{"compound": "SiC3", "space_group": "Pnma, #62", "method": "DFT-r2SCAN", "volume [Å³ per atom]": 16.4}
{"compound": "PbNd3MgSb3O14", "space_group": "R-3m, #166", "method": "DFT-r2SCAN", "volume [Å³ per atom]": 13.4}
{"compound": "TiW5Ru3Sn", "space_group": "P4/nmm", "method": "DFT-r2SCAN", "volume [Å³ per atom]": 15.5}
{"compound": "Ge6W8Mo3As6Te5Se2S15", "space_group": "P3, #143", "method": "r2SCAN+rVV10", "volume [Å³ per atom]": 21.6}
{"compound": "ordered Cd0.75Zn0.25SnAs2", "space_group": "P-4, #81", "method": "rev-vdW-DF2", "volume [Å³ per atom]": 28.0}
{"compound": "Nb3VO5", "space_group": "P21/m", "method": "r2SCAN+U", "volume [Å³ per atom]": 11.0}
{"compound": "KBiTi2O6", "space_group": "I4mm, #107", "method": "DFT-r2SCAN", "volume [Å³ per atom]": 13.0}
{"compound": "BaIn2O4", "space_group": "P2_1/c, #14", "method": "r2SCAN+rVV10", "volume [Å³ per atom]": 14.6, "experiment": "volume 14.68 Å³/atom (diffraction)"}